{"compound": "Co4CdInGe4", "space_group": "C2/m", "method": "PBEsol", "remark": "doubtful: the cell and its end members may not have kept one structure", "ΔH_mix relative to Co2CdGe2 (P-3m1) and Co2InGe2 (P-3m1) [meV atom⁻¹]": -3.979}
{"compound": "Hf2Zr3Rh", "space_group": "R-3m", "method": "OFR2", "average volume per atom [Å³/atom]": 20.9}
{"compound": "VAu3", "space_group": "Pm-3m", "method": "optB88-vdW", "remark": "without LO-TO splitting", "top zone-centre optical mode [cm^-1]": 161}
{"compound": "Ti4TaV3Mn2", "space_group": "Amm2", "system": "+2% uniaxial strain along [100]", "method": "PET-OMAD-S (machine-learned potential)", "average volume per atom [Å³/atom]": 14.0}
{"compound": "PdCu", "space_group": "C2/m", "system": "on the lattice of PdAu", "method": "PET-MAD-S 1.6 (machine-learned potential)", "remark": "without LO-TO splitting", "top zone-centre optical mode [cm^-1]": 124}
{"compound": "CsRbZn2Bi2", "space_group": "P-3m1", "method": "HSE06", "calculated energy gap [eV]": 0.00}
{"compound": "CaAl2O4", "space_group": "P21/m", "method": "r²SCAN", "lattice parameter a [Å]": 5.559, "lattice constant b [Å]": 3.762, "unit-cell edge length c [Å]": 7.052, "density [g cm⁻³]": 3.631, "mean distance to the closest neighbouring atom [Å]": 1.945, "conventional unit cell angle β [°]": 101.4, "measured": "a = 5.556, b = 3.763, c = 7.056 Å (on the paper's own axes); CaAl2O4 (P21/c): density = 2.972 g/cm³ (298 K)"}
{"compound": "TaTe4 (tantalum tetratelluride)", "space_group": "P4/mcc", "method": "PET-MAD-S 1.6 (machine-learned potential)", "average volume per atom [Å³/atom]": 30.3, "measured": "TaTe4 (P4cc): volume = 28.89 Å³/atom (diffraction)"}
{"compound": "ZrSnTe4", "space_group": "P2/m", "method": "r2SCAN+D3(BJ)", "lattice parameter a [Å]": 6.680, "lattice constant b [Å]": 3.979, "unit-cell edge length c [Å]": 7.301, "density [g cm⁻³]": 6.163, "mean distance to the closest neighbouring atom [Å]": 2.913, "conventional unit cell angle β [°]": 90.30}
{"compound": "PtNi4", "space_group": "I4/m", "method": "N12", "DOS near E_F (about ±0.2 eV) [states/eV per atom]": 1.531, "spin polarisation near the Fermi level [%]": -75.50, "largest local magnetic moment (spin contribution) [μ_B]": 0.601}
{"compound": "Co2Si (dicobalt silicide)", "space_group": "Fm-3m", "method": "HSE06", "remark": "doubtful; without LO-TO splitting", "top zone-centre optical mode [cm^-1]": 651}
{"compound": "Al6PAs4Sb", "space_group": "P3m1", "method": "r²SCAN", "frequency of the lowest Γ-point optical mode (negative values denote imaginary frequencies) [cm^-1]": 42.10}
{"compound": "TaRuNiAl", "space_group": "P4mm", "method": "PBEsol", "DOS near E_F (about ±0.2 eV) [states/eV per atom]": 0.816, "average band velocity magnitude at E_F [10⁵ m/s]": 3.495, "polycrystalline shear modulus in the Voigt-Reuss-Hill approximation [GPa]": 67.59, "polycrystalline Young's modulus (Hill) [GPa]": 183.2, "C11 [GPa]": 281.4, "C12 [GPa]": 150.8}
{"compound": "scheelite-type zirconium germanate", "method": "PBEsol", "mean high-frequency relative permittivity": 4.973, "mean long-wavelength refractive index": 2.230, "Δn (n_e − n_o)": -0.064}
{"compound": "Zr5TaSi4", "space_group": "P4/m", "method": "r²SCAN", "DOS near E_F (about ±0.2 eV) [states/eV per atom]": 0.595}
{"compound": "Zr3PdPtNiAl3", "space_group": "P-6", "method": "MACE-MPA-0 (machine-learned potential)", "frequency of the lowest Γ-point optical mode (negative values denote imaginary frequencies) [cm^-1]": 99.85}
{"compound": "La2AgCu", "space_group": "Fm-3m", "method": "HSE06", "average volume per atom [Å³/atom]": 26.9}
{"compound": "CoPt3O6", "space_group": "Cmmm", "method": "AM05+U+SOC", "remark": "not the ground state", "net magnetization [μB/atom]": 0.30}
{"compound": "SrYPt2", "space_group": "Amm2", "method": "r²SCAN", "DOS near E_F (about ±0.2 eV) [states/eV per atom]": 0.436, "average band velocity magnitude at E_F [10⁵ m/s]": 5.156, "orientationally averaged unscreened plasma frequency [eV]": 3.969, "orientation-averaged ρλ product [10⁻¹⁶ Ω m²]": 19.43}
{"compound": "Cu2SnGeO6", "space_group": "Pmm2", "method": "LDA", "remark": "not the ground state; doubtful: it includes the strain energy of another functional's geometry", "ΔH_mix relative to CuGeO3 (Pmma) and CuSnO3 (Pmma) [meV atom⁻¹]": 51.61}
{"compound": "NiSn", "space_group": "P63/mmc", "system": "+0.75% uniaxial strain along [0001]", "method": "HSE06", "frequency of the lowest Γ-point optical mode (negative values denote imaginary frequencies) [cm^-1]": 135.0}
{"compound": "ScZn3InO6", "space_group": "R3m", "system": "under 8 GPa", "method": "HSE12s+SOC", "calculated minimum vertical band gap [eV]": 3.622}
{"compound": "BaZnGe", "space_group": "P63/mmc", "system": "+2.4% biaxial strain in the (0001) plane, other dimensions held", "method": "HSEsol", "DOS near E_F (about ±0.2 eV) [states/eV per atom]": 0.094, "energy difference ΔE with respect to the unstrained lattice [meV atom⁻¹]": 11.55, "mean in-plane stress σ_∥ (positive = tensile) [GPa]": 2.753}
{"compound": "Cu2Bi2O2SSe", "space_group": "P4mm", "system": "+2.4% strain along the [001] axis, no transverse cell relaxation", "method": "r2SCAN+D4", "energy difference ΔE with respect to the unstrained lattice [meV atom⁻¹]": 2.967, "uniaxial stress (tension positive) [GPa]": 2.579}